First-principles data

Within r2SCAN+D4, GaAl₂As₂Sb (No. 156) is found to have a volume of 24.7 A^3/atom.
Within DFT-r2SCAN, RbZn₂AsSe (No. 119) is found to have a volume of 28.4 A^3/atom.
Sr₂ZrTiO₆ (No. 124) ((001)-plane biaxial strain: +2%) was studied in optB88-vdW, where its volume equals 13.6 A^3/atom.
Fe₂Co₂Ni (No. 107) was studied in EAM (force field), where its volume equals 11.3 A^3/atom.
Within rev-vdW-DF2, MgSn₃O₄ (No. 99) is found to have a volume of 17.9 A^3/atom.
HfZrS₃Se (No. 156) (ε_[0001] = -1%, uniaxial) was studied in PBE+D3(BJ), where its volume equals 22.1 A^3/atom.
KS (P-62m) was studied in SCAN, where its volume equals 29.9 A^3/atom.
Within SevenNet-0 (machine-learned potential), Al3GaH12 (R-3m) is found to have a volume of 11.8 A^3/atom.
In₂GaBAs₄ (No. 82) ((100)-plane biaxial strain: -1%) was studied in DFT-PBEsol, where its volume equals 22.1 A^3/atom.
Sn3S4Se2 (P-3m1) was studied in PBE+D3(BJ), where its volume equals 23.5 A^3/atom.
Within PBE+U, PbV₃O₇ (No. 11) is found to have a volume of 12.4 A^3/atom.
Within DFT-PBE, zinc-blende FeN (F-43m) (+1.5% biaxial strain in the (001) plane) is found to have a volume of 9.6 A^3/atom. In the lab, unstrained FeN (F-43m) shows a volume of 9.99 Å³/atom (diffraction).
Within PET-MAD-S 1.6 (machine-learned potential), Hf₃MoC₄ (No. 166) ((0001)-plane biaxial strain: +1.5%) is found to have a volume of 12.1 A^3/atom.
ordered In₀.₅Ga₀.₅Se (No. 160) ((0001)-plane biaxial strain: -0.8%) was studied in PBEsol+D3(BJ), where its volume equals 24.7 A^3/atom.
Fe₂CrSi₂O₈ (No. 2) was studied in PBE+U, where its volume equals 11.4 A^3/atom.
BaPbP (P-6m2) was studied in AM05, where its volume equals 31.4 A^3/atom.